DFT results

r2SCAN+rVV10 run on RuIr (Pm-3m) (remark: doubtful) finished: volume = 14.6 Å³/atom
GGA-PBE run on CrMnSe₂ (P-3m1), P = 2.5 GPa (remark: not the ground state) finished: volume = 17.8 Å³/atom
GGA-PBEsol run on Na₃AgO (Pm-3m), ε_biax = -0.8% in the (001) plane finished: volume = 19.3 Å³/atom
SevenNet-0 (machine-learned potential) run on PdNi₃Si₂ (P-3m1), P = 3 GPa finished: volume = 11.7 Å³/atom
vdW-DF2 run on ordered Cd₀.₂₅Zn₀.₇₅O (Cm) finished: volume = 14.3 Å³/atom
PBE+D3(BJ) run on PtSSe (P-3m1) finished: volume = 18.4 Å³/atom
r²SCAN run on cubic CoGe, P = 2 GPa finished: volume = 11.9 Å³/atom
r²SCAN run on ilmenite LiNbO₃ finished: volume = 11.2 Å³/atom [measured: volume = 11.26 Å³/atom (diffraction)]
PBE+D3(BJ) run on PtS₂ (P-3m1), uniaxially strained by -1.6% along [1-100] finished: volume = 17.2 Å³/atom [measured: unstrained PtS2 (P-3m1): volume = 18.26 Å³/atom (diffraction)]
PET-MAD-S 1.6 (machine-learned potential) run on Sb (Pm-3m), P = 1 GPa finished: volume = 28.7 Å³/atom [measured: Sb (Pm-3m) at ambient pressure: volume = 31.55 Å³/atom (diffraction)]
PET-OMAD-S (machine-learned potential) run on Au2PdIn3Sn6 (Cm), -1.5% biaxial strain in the (100) plane finished: volume = 24.5 Å³/atom
r²SCAN run on Ti₂InN (P6₃/mmc), uniaxially strained by -1.5% along [11-20] finished: volume = 14.2 Å³/atom
PET-OMat-S (machine-learned potential) run on Fe₂CoPd (R3m) finished: volume = 12.7 Å³/atom
GGA-PBEsol run on orthorhombic tridymite (SiO2) (C2221), +1.5% uniaxial strain along [010] finished: volume = 15.6 Å³/atom [measured: unstrained SiO2 (C2221): volume = 15.08 Å³/atom (diffraction)]
SevenNet-0 (machine-learned potential) run on RuAl2 (I4/mmm), +1% uniaxial strain along [100] finished: volume = 14.1 Å³/atom
r²SCAN run on TiWC (P3m1) finished: volume = 12.5 Å³/atom
PBE+D3(BJ) run on 1T-SnSe₂ (P-3m1), ε_biax = -1.5% in the (0001) plane finished: volume = 25.2 Å³/atom [measured: unstrained SnSe2 (P-3m1): volume = 25.73 Å³/atom (diffraction)]
GGA-PBE run on Zn₃P₂ (Ia-3) finished: volume = 18.8 Å³/atom [measured: Zn3P2 (P42/nmc): volume = 18.59 Å³/atom (diffraction)]
SCAN run on hexagonal GaN finished: volume = 11.7 Å³/atom [measured: volume = 11.52 Å³/atom (diffraction)]
r2SCAN+D3(BJ) run on ordered W₀.₂₅Mo₀.₇₅S₁.₅Se₀.₅ (Cm) finished: volume = 18.5 Å³/atom
r²SCAN run on BaMo₆S₈ (R-3), ε_biax = -1.5% in the (0001) plane finished: volume = 19.5 Å³/atom [measured: unstrained BaMo6S8 (R-3): volume = 19.54 Å³/atom (177 K, diffraction)]
GGA-PBE run on V₃Mn₃B₄ (Amm2) finished: volume = 9.2 Å³/atom
PET-MAD-S 1.6 (machine-learned potential) run on InNaO (P4/mmm), ε_biax = +2.25% in the (110) plane finished: volume = 16.9 Å³/atom
MACE-MPA-0 (machine-learned potential) run on TiZr₂TaSi₄ (Pmm2) finished: volume = 16.7 Å³/atom
r²SCAN run on CuAu-type CuInSe₂ finished: volume = 24.6 Å³/atom [measured: CuInSe2 (I-42d): volume = 24.24 Å³/atom (diffraction)]
SevenNet-0+D3(BJ) (machine-learned potential) run on BaFI (F-43m), P = 4 GPa finished: volume = 32.2 Å³/atom [measured: BaFI (P4/nmm) at ambient pressure: volume = 28.74 Å³/atom (diffraction)]
SevenNet-l3i5+D3(BJ) (machine-learned potential) run on SnSiO4 (Cmmm) finished: volume = 10.0 Å³/atom
Tersoff (force field) run on SiC₇ (P-43m), ε_biax = +1% in the (001) plane finished: volume = 6.8 Å³/atom
MACE-MPA-0 (machine-learned potential) run on W₂Mn₃Si (P6₃/mmc), uniaxially strained by -2.4% along [0001] finished: volume = 12.3 Å³/atom
GGA-PBE run on HfWSi₄ (Amm2) finished: volume = 15.2 Å³/atom
r²SCAN run on Zn₂AsBr (R3m), uniaxially strained by +1.5% along [11-20] finished: volume = 25.8 Å³/atom
GGA-PBEsol run on TiNbGe₄ (F222) finished: volume = 15.7 Å³/atom